Computed values

We ran r²SCAN on the strontium magnesium fluoride SrMg₂F₆ [P3̄1m] and found that its formation energy is -3.95 eV per atom.

When the nickel vanadium telluride NiVTe₂ [Pmna] is calculated with r²SCAN, the density is 6.56 g/cm³, the energy above competing phases is 16 meV/atom, the cohesive energy is 3.87 eV/atom and the states at Fermi level is 0.18 per eV per atom.

When the (001) facet of BaB₂Se₆ [Cmce] is calculated with r2SCAN+rVV10, the ionization energy is 5.81 eV.

When the Sc-Zr-Ag compound Sc₂ZrAg [Fm3̄m] is calculated with r²SCAN, the largest atomic moment is 1.28 μB, the magnetisation is 0.43 T, the size of the spin polarisation at Fermi level is 41 % and the lead of parallel spins over the best other order is 79 meV per magnetic atom.

When MgTe2O5 [Pbcn] is calculated with HSEsol, the computed least direct gap is 3.29 eV, the density is 5.28 g/cm³ and the energy above competing phases is 15 meV/atom.

Experimentally, Mn2VGa (Fm-3m) has a net moment of 0.47 μB/atom (at 5 K, on a polycrystal). We ran r²SCAN on the Mn-V-Ga compound Mn₂VGa [Fm3̄m] and found that its magnetic moment is 1.11 μB per atom.

We ran r²SCAN on the (001) surface of Ba2U2O7 [Imma] (remark: with the H2O split) and found that its adsorption energy of H2O on a metal or metalloid ion is -2.54 eV.

We ran r²SCAN on the (110) facet of Hf-Zn compound HfZn [Pm3̄m] and found that its work function is 4.29 eV.

We ran r2SCAN+rVV10 on hexagonal ZrO [P-62m] and found that its shear modulus is 129 GPa and its Young's modulus is 323 GPa.

When palmierite-type strontium orthovanadate (face: (0 0 1)) is calculated with r²SCAN, the share of the equilibrium shape on {001} is 2 %.

When the (001) facet of Mg-V-Ru compound MgV₄Ru₅ [P4/mmm] is calculated with r²SCAN, the surface energy is 1.80 J/m².

We ran r²SCAN on Rh2ZnSi [Fm-3m] and found that its shear modulus is 73 GPa and its Young's modulus is 197 GPa.